First-principles data

[DFT-HSE06] Mg5 S3 Se1 Te1 (Imm2), P = 1 GPa: calculated E_gap = 2.59 eV
[DFT-HSE06] O4 Ru1 V1 (Cmmm) (remark: doubtful: a missing or small moment may come from starting with too little spin, or none): calculated E_gap = 0.00 eV
[DFT-PBEsol] In5 N4 P1 (R3m), uniaxial [0001] strain of -2.25%, laterally clamped: calculated E_gap = 0.00 eV
[DFT-PBEsol] Ag3 Sb1 (Pmmn), +1.5% (010) biaxial strain: calculated E_gap = 0.00 eV; vs measured: unstrained Ag3 Sb1 (phase not stated): band gap = 0 eV (metallic, no gap)
[LAK] Ga1 Hf2 N1 (P6₃/mmc), uniaxially strained by +0.5% along [11̄00]: calculated E_gap = 0.00 eV
[DFT-HSE06] ordered GeI₀.₅Br₁.₅ (P3̄m1): calculated E_gap = 2.70 eV
[HISS] Al2 F6 Mo1 Na1 (Fm3̄m): calculated E_gap = 3.25 eV
[OFR2] Ag1 Cd2 Ga1 Se4 (I4̄2m): calculated E_gap = 0.59 eV; vs measured: Ag1 Cd2 Ga1 Se4 (Pmn21): band gap = 1.7 eV (293 K, optical absorption edge)